| Formula | Symmetry | Functional | Volume [Å³/atom] | lab value |
|---|---|---|---|---|
| V3LiO8 | P2_1/m | r2SCAN+D3 | 11.0 | volume = 11.48 Å³/atom (diffraction) |
| 3R-ZrCl2 | - | SCAN | 22.1 | volume = 21.33 Å³/atom (diffraction) |
| wurtzite BeO | - | vdW-DF-cx | 7.0 | volume = 6.90 Å³/atom (diffraction) |
| Cu3Ba4Ge20 | Pm-3n | BLYP | 25.1 | volume = 22.53 Å³/atom (diffraction) |
| InBiBa2Se5 | Cmc2_1 | PBE | 31.5 | volume = 30.29 Å³/atom (293 K, diffraction) |
| Co3LuB2 | P6/mmm | MS2 | 10.4 | volume = 10.77 Å³/atom (diffraction) |
| chalcopyrite GaAgSe2 | I-42d | PBE | 25.8 | volume = 24.42 Å³/atom (diffraction) |
| NaInTe2O6 | Pbca | vdW-DF-cx | 14.8 | volume = 14.96 Å³/atom (298 K, diffraction) |
| B2 GaRu | - | optB88-vdW | 13.9 | volume = 13.64 Å³/atom (diffraction) |
| Fe2YbO4 | R-3m | vdW-DF-cx | 12.2 | volume = 12.33 Å³/atom (diffraction) |
| Sr2Nb2O7 | Cmc21 | RPBE | 14.8 | volume = 13.58 Å³/atom (diffraction) |
| Cu2PbO2 | C2/c | r2SCAN | 15.0 | volume = 15.08 Å³/atom (diffraction) |
| AuSe | C2/m | optB86b-vdW | 23.2 | volume = 23.02 Å³/atom (diffraction) |
| Cu2ZnSiS4 | Pmn21 | LAK | 18.7 | volume = 18.26 Å³/atom (296 K, diffraction) |
| stannite-type ZnCu2GeSe4 | - | revTPSS | 21.8 | volume = 21.73 Å³/atom (diffraction) |
| B2 AlIr | - | PBE | 13.7 | - |